Computed values

SnBiSbTe4 (R3m), Pb substituting for Bi, 1 in 4 by LDA -> theoretical maximum gap around the Fermi energy 0.205 eV, theoretical energy gap between occupied and unoccupied states 0.000 eV
TiC, (001) film, about 11 Å thick by PBEsol -> electronic density of states near the Fermi level (within about 0.2 eV) 0.162 states/eV per atom
InGa₂Sb₃ (No. 156) by PET-OMat-S (machine-learned potential) -> lowest ω_opt(Γ) (< 0 if imaginary) 30.80 1/cm
Ag2Tl2AsCl (Pmn21), (100) surface, 6.9 Å film by PBEsol -> ionization energy 4.54 eV
HfTiO4 (P21/m), (010) surface, 5.5 Å film by HSE06 -> ionization energy 8.50 eV
tetragonal BaO2 (I4/mmm), F substituting for O, 10% F by HSE06 -> theoretical energy gap between occupied and unoccupied states 1.697 eV, net spin magnetisation per cell 1 μ_B, largest local magnetic moment (spin contribution) 0.713 μ_B
Zr3Hg (Pm-3n), neutral Zr-on-Hg antisite, 32-atom cell, Hg-rich by PBEsol -> formation energy E_f 2.02 eV
PdNiBi₂ (No. 164) by PBE -> mean atomic volume 21.5 Å^3/atom
PtAu (No. 166), (101̄0) facet, 5.8 Å film by PBEsol -> theoretical electronic band gap 0.00 eV; vs lab value: bulk Au0.5Pt0.5 (alloy): band gap 0 eV (metallic, no gap)
KScHf₂O₆ (No. 25) by PBE -> E_form -3.12 eV atom⁻¹
Ga₃Te₂S (No. 12) by LDA -> electron effective mass m* 0.29 m_e
SrCu2Ge2 (I4/mmm) by PBEsol -> electronic density of states near the Fermi level (within about 0.4 eV) 0.336 states/eV per atom
GaAl₃PAs₃ (No. 8), (010) facet, 10.0 Å film by PBE+D3(BJ) -> ionization energy 5.31 eV
H₂Cd₂O₂BrCl (No. 156), (112̄0) facet, 3.7 Å film by SevenNet-0+D3(BJ) (machine-learned potential) -> surface energy σ 0.37 J/m²
hexagonal close-packed palladium, (0001) facet, 13.9 Å film by PBE -> mean nearest-neighbour distance 2.768 angstrom, film thickness t from the outermost nuclear positions 11.55 angstrom, smallest interatomic separation 2.768 angstrom
GeS2, sheet by PBEsol -> a-axis length 3.463 angstrom, separation of the outermost nuclei along the surface normal 2.850 angstrom
BN (boron nitride) (No. 216), (110) facet, 10.2 Å film by vdW-DF-cx -> ionization energy 6.76 eV
LiBeAs (P4/nmm) by PBE -> E_form -0.49 eV atom⁻¹
ZrTiO₄ (zirconium titanate) (No. 13), (001) facet, 5.2 Å film by PBE -> ionization energy 6.24 eV
Si₂CGe (No. 160) by PBEsol -> a-axis length 3.512 angstrom, c 17.70 angstrom, calculated density 3.710 g/cm³, mean nearest-neighbour distance 2.043 angstrom, smallest interatomic separation 1.900 angstrom
Ti₃VO₈ (No. 6), nitrogen-for-oxygen substitution (N_{O}) (site 3 of 8), 1 in 16 by PBE+U -> net spin magnetisation per cell 1 μ_B, largest local magnetic moment (spin contribution) 0.995 μ_B
Na₄ZrCO₆ (No. 5), (100) facet, 4.7 Å film by LDA (remark: doubtful: it includes the strain energy of another functional's geometry) -> surface energy σ 0.58 J/m²
MgZn₂S₂Se (No. 156) by PET-OMAD-S+D3(BJ) (machine-learned potential) -> shear modulus (VRH average) 23.21 GPa, E_VRH 62.54 GPa, elastic stiffness coefficient c11 107.9 GPa, elastic stiffness coefficient c12 51.07 GPa, elastic stiffness coefficient c13 43.89 GPa, elastic stiffness coefficient c33 119.5 GPa
Sb₂S₃ (antimony trisulfide), 2D slab by PBE+D3(BJ) -> electron affinity 4.28 eV
HfZrO₄ (HZO) (No. 115), neutral zirconium antisite on the hafnium site (Zr_{Hf}), 24-atom cell by HSE06 -> theoretical maximum gap around the Fermi energy 5.893 eV, theoretical energy gap between occupied and unoccupied states 5.893 eV
Hg₄Te₃Se (No. 215) by PBE -> calculated density 7.450 g/cm³, mean nearest-neighbour distance 2.797 angstrom, a-axis length 6.556 angstrom, average distance from Te to its 4 nearest neighbors 2.868 angstrom, average distance from Se to its 4 nearest neighbors 2.754 angstrom
Zn₂SnGeO₆ (No. 12) by SevenNet-0+D3(BJ) (machine-learned potential) -> shear modulus (VRH average) 62.75 GPa, E_VRH 160.0 GPa, highest zone-center phonon frequency of the computed cell 736.1 1/cm, Poisson's ratio (Hill) 0.275, longitudinal sound velocity vl (polycrystalline) 5.804 km/s, transverse elastic wave velocity in the polycrystal 3.232 km/s
HfTi₃N₄ (No. 166), tin-for-titanium substitution (Sn_{Ti}) (site 2 of 2), 1 in 12 by PET-MAD-S 1.6 (machine-learned potential) -> substitution energy E_sub 6.21 eV
RbCd₄As₃ (No. 166) by SevenNet-l3i5 (machine-learned potential) -> mean atomic volume 28.4 Å^3/atom; vs lab value: volume 26.70 Å³/atom (200 K, diffraction)
In2GaAs3 (I-4m2), (100) surface, 8.4 Å film by LDA -> ionization energy 4.93 eV
Cr₂BrCl₅, 2D slab by PBE -> total magnetic moment per atom 0.75 μB/atom
B3 beryllium sulfide, (110) facet, 20.7 Å film by PBEsol -> theoretical smallest direct gap 3.116 eV